DFT results

CsCl-type TmCd (space group Pm-3m) | revPBE | formation energy per atom -0.3 eV per atom
A-type Pr2O3 (space group P-3m1) | vdW-DF-cx | formation energy per atom -3.4 eV per atom [measured: formation enthalpy = -3.78 eV/atom (A-type (hexagonal), 298.15 K)]
TlAsS2 (space group P21/c, No. 14) | revPBE (remark: it relaxed far from the starting structure) | formation energy per atom -0.3 eV per atom
V6O13 (space group C2/m, No. 12) | rVV10 | formation energy per atom -2.5 eV per atom [measured: formation enthalpy = -1062 kcal/mol (298 K)]
La3Si2 (space group P4/mbm, No. 127) | MACE-MPA-0 (a learned potential that was trained on PBE), at its own relaxed structure and not DFT's | formation energy per atom -0.6 eV per atom
hexagonal Laves phase Fe2Sc (space group P63/mmc, No. 194) | HSE06+D3 | formation energy per atom -0.1 eV per atom
c-BP | r2SCANh | formation energy per atom -0.5 eV per atom [measured: formation enthalpy = -115 kJ/mol (give or take 0.024, from β-rhombohedral boron and white phosphorus, at 298 K, by fluorine combustion calorimetry)]
MgBaF4 (space group Cmc21, No. 36) | r2SCAN+D4 | formation energy per atom -4.0 eV per atom
spinel V2FeO4 | PBE+U | formation energy per atom -2.3 eV per atom
PtSe2 (space group P-3m1, No. 164) | r2SCAN+D4 | formation energy per atom -0.5 eV per atom
ZrSe3 (space group P21/m, No. 11) | r2SCAN0 | formation energy per atom -1.3 eV per atom
AlZr3 (space group Pm-3m, No. 221) | optB86b-vdW | formation energy per atom -0.3 eV per atom